neptunyl(VI) fluoride [R-3m, rhombohedral], freestanding sheet, 3-layer stack by LDA+U -> largest spin moment on one atom 1.133 μB
Mo2V2S5Se3 [Pm, monoclinic], Nb incorporated on the vanadium sublattice (next to 1 S and 5 Se), 1/4 substitution by SG4 -> density of states within about 0.4 eV of the Fermi level 0.537 states/eV per atom
Cd5S2Se3 [C2, monoclinic], (100) face, slab thickness = 4.7 Å by r2SCAN meta-GGA -> electron affinity 4.4 eV
In3Al5P6Sb2 [Cm, monoclinic], neutral P vacancy (site 1 of 6), simulation box of 48 atoms by MS1 -> density of states within about 0.4 eV of the Fermi level 0.087 states/eV per atom
Ti5Ir6Zn [Immm] by r²SCAN+D3(BJ)-ATM -> volume 15 Å³/atom
IrRhPd [P-3m1, trigonal], (10-10) face, slab thickness = 9.4 Å by r²SCAN+SOC -> work function 5.1 eV
Rb2NaAlH6 [Fm-3m, cubic], neutral interstitial H, pure-element reservoirs, 40-atom supercell by HSE06 hybrid DFT (remark: doubtful: it includes the strain energy of another functional's geometry) -> defect formation energy 2.0 eV
SrLa2Ag [P4mm, tetragonal], (110) face, slab thickness = 8.0 Å by v2-sregTM -> calculated band gap 0.0 eV
YbPb3 [Pm-3m, cubic], (111) face, slab thickness = 5.6 Å by BLYP -> work function 3.2 eV
GaAl3As2P2 [Pm, monoclinic], neutral As vacancy (next to 4 Al), pure-element reservoirs, 32-atom supercell by WC (remark: doubtful: it includes the strain energy of another functional's geometry) -> defect formation energy 3.8 eV
Sr2CaPd4Sb3 [P-4m2, tetragonal], neutral Sb vacancy (5-fold site), simulation box of 30 atoms by OFR2 -> density of states within about 0.4 eV of the Fermi level 0.470 states/eV per atom
Ba2Sr4TiO8 [I4/mmm, tetragonal] by SevenNet-l3i5+D3(BJ) (machine-learned potential) -> volume 18 Å³/atom
lead monoxide [Pnma, orthorhombic] by LAK -> calculated smallest direct gap 2.376 eV; vs observed: PbO (P4/nmm): smallest direct gap 2.84 eV (300 K, optical absorption)
LaAuIn5 [P4/mmm], neutral La-on-Au antisite, 28-atom cell, from the pure elements by DFT (PBEsol) -> defect formation energy 2.8 eV
Mn10FeNiCo8 [I4/mmm, tetragonal] by DFT (PBEsol) -> net moment 2.0 μB/atom
CsNa2F3 [Immm, orthorhombic], S incorporated on the F sublattice (6-fold site), 1/15 substitution by HSE06 hybrid DFT -> calculated widest gap near the Fermi level 3.300 eV, calculated gap between filled and empty levels 1.931 eV, net spin moment of the cell 1 μB, largest spin moment on one atom 0.735 μB